First-principles data

Task: estimate the LAK result for ScNaSSe in R3m (remark: doubtful).
Answer: directional harmonic mean hole mass ⟨1/mh*⟩⁻¹ 0.515 m0

Q: What does r2SCAN meta-GGA give for Na2HfCl2Br4 in C2/m (on the lattice of In2HfCl2Br4)?
A: The ⟨dNN⟩ is 2.652 angstrom and the ⟨d⟩ from the Na site to its 5 NNs is 3.128 angstrom.

Q: What does TPSS give for LiYSe2 in P4/mmm (on the lattice of LiYS2)?
A: The average DOS within approximately ±0.2 eV of the Fermi level is 0.092 states/eV per atom.

Q: What does DFT-LDA give for Ba2CuTeO6 in I4/mmm?
A: The average DOS within approximately ±0.2 eV of the Fermi level is 0.230 states/eV per atom, the near-EF spin polarization is -17.15 % and the maximum local spin moment is 0.368 μ_B.

Q: What does HSEsol give for AgSbS in C2/m (at p = 6 GPa)?
A: The cell volume per atom is 20.7 Å^3/atom.

Task: estimate the r2SCAN meta-GGA result for ordered Zr0.5Ti0.5PtSi in P-4m2 (under biaxial strain of -4.5% in the (001) plane).
Answer: unit-cell parameter a 4.045 angstrom, length of lattice vector c 6.327 angstrom, ρ 9.390 g/cm³, ⟨dNN⟩ 2.552 angstrom, smallest first-neighbour distance of platinum 2.519 angstrom and maximum distance from Pt to its first-shell neighbors 2.618 angstrom

Q: What does Stillinger-Weber (force field) give for ordered Cd0.2Zn0.8Se0.2Te0.8 in R3m (under biaxial strain of +1.2% in the (10-10) plane) (remark: without LO-TO splitting)?
A: The maximum zone-center phonon frequency (no LO-TO splitting) is 298 cm-1.

Task: estimate the DFT (PBEsol) result for Ge7C in Cm.
Answer: average DOS within approximately ±0.2 eV of the Fermi level 0.076 states/eV per atom

Task: estimate the r2SCAN meta-GGA result for NbWSSe3 in P3m1.
Answer: average DOS within approximately ±0.2 eV of the Fermi level 0.440 states/eV per atom

Task: estimate the TM result for Ti2ZnN in P63/mmc (-1% biaxial strain in the (0001) plane).
Answer: cell volume per atom 12.8 Å^3/atom

Q: What does DFT (PBEsol) give for W3Ta2C5 in P-6m2?
A: The elastic tensor component C33 is 902.1 GPa, the elastic tensor component C44 is 216.8 GPa, the Poisson's ratio (Voigt–Reuss–Hill average) is 0.239, the longitudinal sound speed in the polycrystalline material is 6.660 km/s, the polycrystalline transverse sound velocity is 3.901 km/s and the Debye temperature from elastic constants is 585.1 K.

Task: estimate the DFT-LDA result for SrCuYS3 in Cmcm (remark: doubtful: it includes the strain energy of another functional's geometry).
Answer: E_f -1.85 eV/atom

Q: What does WC give for Mo3Cu in P2/m?
A: The cell volume per atom is 14.7 Å^3/atom.

Q: What does DFT (PBEsol) give for WNb5 in Cmmm?
A: The cell volume per atom is 17.1 Å^3/atom.

Task: estimate the DFT (PBEsol) result for CsClF in I4/mmm.
Answer: arithmetic mean of the Voigt and Reuss shear moduli 8.13 GPa, Young's modulus (Voigt–Reuss–Hill average) 21.50 GPa, elastic tensor component C11 28.03 GPa, elastic tensor component C12 15.69 GPa and elastic tensor component C13 11.22 GPa

Q: What does TASK give for HfHgSe2 in P3m1?
A: The theoretical min. direct gap is 1.294 eV.

Task: estimate the DFT-LDA result for Co4Pd in Immm (remark: doubtful: it includes the strain energy of another functional's geometry).
Answer: E_f 0.11 eV/atom

Task: estimate the r2SCAN meta-GGA result for SiO2 in Ima2 (remark: without LO-TO splitting).
Answer: maximum zone-center phonon frequency (no LO-TO splitting) 1233 cm-1
In experiments on SiO2 (rutile (stishovite), P42/mnm), the highest zone-centre phonon is 967 cm⁻¹ (Raman scattering).

Q: What does MACE-MPA-0 (machine-learned potential) give for BeHg2ZnTe4 in R3m (under biaxial strain of +2.4% in the (10-10) plane) (remark: without LO-TO splitting)?
A: The maximum zone-center phonon frequency (no LO-TO splitting) is 443 cm-1.

Q: What does PET-OMAD-S+D3(BJ) (machine-learned potential) give for LaH2I in R-3m?
A: The bulk elastic modulus is 47 GPa.

Task: estimate the HSE06 hybrid DFT result for YC in R-3m (on the lattice of YB).
Answer: average DOS within approximately ±0.2 eV of the Fermi level 0.434 states/eV per atom and ⟨vF⟩ 4.862 10⁵ m/s

Q: What does vdW-DF3-opt2 give for Cs2CaCl4 in I4/mmm?
A: The theoretical band-gap energy is 4.96 eV.

Q: What does rev-vdW-DF2 give for Pd5SnSe2 in I4/mmm (+3% biaxial strain in the (001) plane)?
A: The average DOS within approximately ±0.2 eV of the Fermi level is 0.523 states/eV per atom.

Q: What does PET-OMAD-S (machine-learned potential) give for ordered Sn0.25Si0.25Ge0.5 in P-4m2?
A: The cell volume per atom is 24.6 Å^3/atom.

Q: What does MS-PBEl give for Ga2AlNP2 in I-4m2 (-3% [001] uniaxial strain)?
A: The cell volume per atom is 17.1 Å^3/atom.

Task: estimate the HSE12s result for L21 MnCo2Al (under biaxial strain of +0.8% in the (001) plane).
Answer: average DOS within approximately ±0.2 eV of the Fermi level 0.252 states/eV per atom, near-EF spin polarization -6.03 % and maximum local spin moment 4.282 μ_B

Task: estimate the DFT-LDA result for Mg2LaPd2 in Fmmm.
Answer: average DOS within approximately ±0.4 eV of the Fermi level 0.511 states/eV per atom

Task: estimate the HSE06 hybrid DFT result for CdNi2Ga in P4/mmm.
Answer: E_f -0.26 eV/atom

Q: What does HSE06 hybrid DFT give for La2AuAg3 in Pmm2?
A: The min. optical phonon freq. at Γ (imag. as negative) is 49.55 cm-1.

Task: estimate the r2SCAN+rVV10 result for Pb3Zn2Se5 in R3m (+2% biaxial strain in the (0001) plane).
Answer: min. optical phonon freq. at Γ (imag. as negative) 20.45 cm-1

Task: estimate the mTASK result for MnSbO2I in P21/m (remark: not the ground state).
Answer: magnetization M 1.00 μB per atom

Q: What does HSE06+D3(BJ) give for TaNbCS2 in C2/m (on the lattice of TaNbCSe2)?
A: The theoretical band-gap energy is 0.00 eV.